Task: estimate the DFT-PBEsol result for the (110) surface of CoPtNi2Al2 (P4mm) (8.0 Å film).
Answer: mean nearest-neighbour distance 2.406 Å, separation of the film's two opposite outermost atomic planes 6.344 Å and shortest interatomic contact 2.321 Å

Task: estimate the PET-OMat-S (machine-learned potential) result for orthorhombic CoGeTiZr (Pmc21, #26).
Answer: E_f -0.54 eV/atom

Task: estimate the DFT-PBEsol result for a (110) slab of tetragonal BiCa (P4/mmm, #123) (5.2 Å film).
Answer: surface formation energy 0.60 J/m²

Task: estimate the r2SCAN+rVV10 result for InAlSe2 (Pnma).
Answer: electron effective mass 0.29 mₑ

Q: What does DFT-HSE06 give for orthorhombic Cd2HgMg2Te5 (Imm2, #44)?
A: The unit cell dimension a is 4.627 Å, the b is 23.09 Å, the length of lattice vector c is 6.495 Å, the ρ_calc is 5.323 g/cc, the mean nearest-neighbour distance is 2.811 Å and the shortest interatomic contact is 2.796 Å.

Task: estimate the PET-OMat-S (machine-learned potential) result for monoclinic MnPd3Pt2 (C2, #5) (remark: not the ground state).
Answer: B_0 120 GPa

Q: What does DFT-r2SCAN give for the (110) surface of Ti2GaGe3 (Amm2) (7.7 Å film)?
A: The DOS within ~0.2 eV of E_F is 0.493 states/eV per atom.

Task: estimate the DFT (LDA) result for CaPdMnGe2 (I-4m2).
Answer: DOS within ~0.2 eV of E_F 0.668 states/eV per atom, spin polarization ratio near the Fermi energy 1.87 % and largest on-site spin moment 2.910 Bohr magnetons

Q: What does SevenNet-0 (machine-learned potential) give for a neutral Au vacancy defect (site 1 of 7) in orthorhombic Au14InPd (Amm2, #38) (32-atom cell, from the pure elements)?
A: The formation enthalpy is 0.19 eV.

Q: What does PBEsol+DMFT give for Ti3MoFe2 (P4/mmm)?
A: The largest paramagnetic-state d-shell local moment at long times is 0.167 Bohr magnetons, the maximum short-time (τ = 0) d-shell moment is 1.771 Bohr magnetons and the mass enhancement m*/m is 1.216.

Q: What does DFT-HSE06 give for a (0001) slab of hexagonal Ca3Sn (P63/mmc, #194) (5.6 Å film)?
A: The WF is 3.15 eV.

Q: What does r2SCAN+rVV10 give for substitutional As on the Si site in rhombohedral Au3RbSi (R3, #146) (1 in 7)?
A: The ΔE_sub is 0.20 eV.

Task: estimate the r2SCAN+SOC result for a (100) slab of tetragonal AgCu (P4/nmm, #129) (7.1 Å film).
Answer: DOS within ~0.2 eV of E_F 0.332 states/eV per atom

Task: estimate the vdW-DF2 result for substitutional Co on the Cu site in cubic Ba2CuIrO6 (Fm-3m, #225) (1 in 4).
Answer: DOS within ~0.4 eV of E_F 0.731 states/eV per atom, spin polarization ratio near the Fermi energy -0.38 %, net μ_spin per cell 12.58 Bohr magnetons and largest on-site spin moment 2.631 Bohr magnetons

Q: What does PBEsol+DMFT give for a neutral Bi-on-Cu antisite in AgCuBiO4 (Imma) (28-atom cell)?
A: The largest paramagnetic-state d-shell local moment at long times is 0.823 Bohr magnetons and the maximum short-time (τ = 0) d-shell moment is 0.935 Bohr magnetons.

Q: What does HSE12s give for a (110) slab of cubic Cu2LiSi (Fm-3m, #225) (8.0 Å film)?
A: The DOS within ~0.2 eV of E_F is 0.261 states/eV per atom.

Task: estimate the DFT-PBEsol result for a (11-20) slab of hexagonal BaCdOS (P63mc, #186) (4.2 Å film).
Answer: theoretical min. direct gap 2.428 eV

Task: estimate the DFT-r2SCAN result for a (100) slab of tetragonal RhSrZn (P4/nmm, #129) (6.7 Å film).
Answer: DOS within ~0.2 eV of E_F 0.356 states/eV per atom

Task: estimate the DFT-r2SCAN result for a (11-20) slab of rhombohedral Cd2Hg3S2Te3 (R3m, #160) (4.4 Å film).
Answer: mean nearest-neighbour distance 2.616 Å, separation of the film's two opposite outermost atomic planes 3.070 Å and shortest interatomic contact 2.465 Å

Task: estimate the r2SCAN+D3(BJ) result for substitutional Ta on the vanadium site in monoclinic NbS5V (P21/m, #11) (1 in 4) (remark: doubtful: the cells may be in different spin or electronic states, so their differences needn't come from the stated change).
Answer: ΔE_sub -1.60 eV

Q: What does DFT-r2SCAN give for a (010) slab of monoclinic AgAuS2 (C2/m, #12) (7.2 Å film)?
A: The DOS within ~0.2 eV of E_F is 0.463 states/eV per atom.

Task: estimate the r2SCAN+D3(BJ)-ATM result for a (100) slab of tetragonal ClNTh (P4/nmm, #129) (12.1 Å film).
Answer: CBM depth below vacuum 1.75 eV

Task: estimate the DFT (LDA) result for the (0001) surface of Pu2TaRh9 (P-3m1) (20.4 Å film).
Answer: surface formation energy 2.18 J/m²

Task: estimate the rVV10 result for a neutral Be vacancy defect (site 1 of 2) in triclinic BBe2H3O5 (P1, #1) (33-atom cell, from the pure elements).
Answer: formation enthalpy 9.58 eV

Task: estimate the DFT-HSE06 result for substitutional Zn on the In site (site 1 of 2) in monoclinic In2PbTe4Th (P2/m, #10) (1 in 8).
Answer: theoretical largest spacing between adjacent energy levels near the Fermi level 0.378 eV and theoretical HOMO-LUMO energy gap ΔE_HL 0.000 eV

Task: estimate the BEEF-vdW result for Na substituting for Si in YSi2 (P6/mmm) (4.17% Na).
Answer: DOS within ~0.4 eV of E_F 0.473 states/eV per atom

Q: What does r2SCAN0 give for rhombohedral AsP3 (R3, #146)?
A: The theoretical largest spacing between adjacent energy levels near the Fermi level is 2.553 eV and the theoretical HOMO-LUMO energy gap ΔE_HL is 2.553 eV.

Q: What does DFT (LDA) give for tetragonal Ba5S4Te (I4/m, #87) (remark: doubtful: it includes the strain energy of another functional's geometry)?
A: The E_f is -2.25 eV/atom.

Q: What does DFT-r2SCAN give for the (10-11) surface of ilmenite-type ZnGeO3 (R-3) (16.5 Å film)?
A: The CBM depth below vacuum is 4.89 eV.

Q: What does DFT (LDA) give for substitutional Ti on the Nb site in rhombohedral LiNbO2 (R3m, #160) (1 in 13) (remark: doubtful: it includes the strain energy of another functional's geometry)?
A: The ΔE_sub is -0.55 eV.

In experiments on undoped O4ScV (I41/amd), the optical gap is 3.49 eV (77 K, lowest band of the luminescence excitation spectrum).
Q: What does DFT-PBEsol give for substitutional Ti on the vanadium site in orthorhombic O4ScV (Cmcm, #63) (1 in 6)?
A: The theoretical largest spacing between adjacent energy levels near the Fermi level is 2.955 eV and the theoretical HOMO-LUMO energy gap ΔE_HL is 0.000 eV.

Q: What does DFT-PBEsol give for a neutral Se vacancy defect in rhombohedral GeLaSeY (R3m, #160) (28-atom cell, from the pure elements)?
A: The formation enthalpy is 4.50 eV.